Calculated properties

According to DFT-LDA, the (10-10) facet of zincite (ZnO) (11.4 Å film) has an E_vac − E_CBM of 5.36 eV. As measured, it has an electron affinity of 4.6 eV ((10-10) face).

At the GGA-PBE level, Br_{Se} (site 2 of 2) in monoclinic KSbSe2 (P2/c) (1 in 16) (remark: doubtful) shows a ΔE_sub of -0.30 eV.

According to HSE06@PBE, cubic LiI(110) surface (Fm-3m) (6.3 Å film) has a computed band-gap energy of 4.10 eV. As measured, bulk LiI (rock salt, Fm-3m) has a band gap of 6.1 eV (mostly low-temperature values).

According to GLLB-SC, rhombohedral SnGeSeTe(11-20) surface (R3m) (4.2 Å film) has a computed band-gap energy of 1.57 eV.

At the PBE+D3(BJ) level, a 2D slab of brucite MgH2O2 (P-3m1) (2 layers) shows an average electron effective mass of 0.79 m₀.

According to PBE+D4, the (001) surface of KF (Fm-3m) (5.3 Å film) has an IP of 5.94 eV. In the lab, KF (Fm-3m) shows an ionisation energy of 10.44 eV (photoelectric threshold).

According to GGA-PBE, CaCu5-type YCo5 has an average DOS within approximately ±0.4 eV of the Fermi level of 1.427 states/eV per atom, an electron spin polarization in an energy window around EF of -67.67 % and a largest local magnetic moment (spin contribution) of 1.473 Bohr magnetons. In the lab, it shows an ordered moment of 1.77 μB (CaCu5 type, for Co, 2c site, neutron diffraction).

At the GGA-PBEsol level, Se_{Te} (next to 2 Bi and 1 Sb) in a sheet of BiSbTe3 (1 in 12) shows an a-axis length of 4.270 Å, a b of 7.400 Å, a vertical height h between the lowest and highest atoms of 7.482 Å, an average of the 3 shortest interatomic distances from the doping site of 2.840 Å and a ΔA_atom/A_atom of -0.881 %.

According to GGA-PBE, Zn substituting for Cu in chalcostibite CuSbS2 (Pnma) (12.5% Zn) has an a-axis length of 6.138 Å, a b of 3.864 Å, a cell length c of 14.49 Å, an average of the 4 shortest interatomic distances from the doping site of 2.365 Å and a change in average atomic volume of 0.884 %.

According to MACE-MPA-0 (machine-learned potential), rhombohedral CaGeSi (R3m) has an elastic stiffness constant C44 of 40.08 GPa, a Poisson's ratio νH in the Hill approximation of 0.240, a longitudinal wave velocity of the polycrystalline aggregate of 5.903 km s⁻¹, a transverse sound velocity vt of the polycrystalline aggregate of 3.451 km s⁻¹ and a Debye temperature derived from elastic moduli of 402.1 K.

According to GGA-PBE, monoclinic Ga2Al2SbAs3 (Cm) has a volume per atom of 25.2 Å3/atom.

At the revPBE level, tetragonal NaScHgCd (P4mm) (remark: doubtful: it includes the strain energy of another functional's geometry) shows an E_form of -0.26 eV/atom.

At the GGA-PBE level, Sn substituting for In in InAlPSb (P3m1) (1 in 9) (remark: doubtful) shows an average DOS within approximately ±0.4 eV of the Fermi level of 0.166 states/eV per atom.

At the GGA-PBEsol level, Pd3PtSe4S4 (P-1) shows a D_calc of 6.424 g cm⁻³, a nearest-neighbor distance averaged over all atoms of 2.280 Å, an a-axis length of 5.570 Å, a b of 5.650 Å, a cell length c of 7.873 Å and a mean separation ⟨d⟩ between palladium and its 4 closest neighbors of 2.375 Å.

According to PET-OMat-S (machine-learned potential), rhombohedral ordered In0.4Ga0.6P (R3m) has an E_form of -0.31 eV/atom.

At the GGA-PBE level, Si2GeO6 (C222) (remark: doubtful: the cell and its end members may not have kept one structure) shows a ΔH_mix relative to SiO2 (P6222) and GeO2 (P6222) of 5.781 meV/atom.

According to PBE+D3(BJ), a thin film exposing the (010) face of MgZn2S3 (about 12 Å thick ({110} on the underlying cubic axes), with Te for the outermost S) has a computed band-gap energy of 1.27 eV.

According to MACE-MPA-0 (machine-learned potential), monoclinic VW2SiGe5 (Cm) has a volume per atom of 14.9 Å3/atom.

According to DFT-LDA, cubic Ba2ZrTaO6 (Fm-3m) has a longitudinal wave velocity of the polycrystalline aggregate of 6.510 km s⁻¹, a transverse sound velocity vt of the polycrystalline aggregate of 3.643 km s⁻¹ and a Debye temperature derived from elastic moduli of 503.8 K.

At the r²SCAN level, hexagonal Y2Sc2Si3(11-20) surface (P-6m2) (7.1 Å film) shows an electron work function of 3.83 eV.

At the DFT-LDA level, a 2D slab of hexagonal ordered In0.5Ga0.5Se (P63mc) (2 layers) (remark: doubtful) shows an IP of 5.92 eV.

At the HSE06@PBE level, 2H-GeC shows a computed lowest direct bandgap of 3.732 eV.

According to HSE, Cd5Se2Te3 (Cm) has a computed lowest direct bandgap of 1.215 eV.

According to PBE+D3(BJ), Cl substituting for Br (site 2 of 2) in SbBr3 (C2/m) (1 in 24) has an a-axis length of 6.980 Å, a b of 12.06 Å, a cell length c of 6.805 Å, an average of the 2 shortest interatomic distances from the doping site of 2.696 Å and a change in average atomic volume of -0.392 %.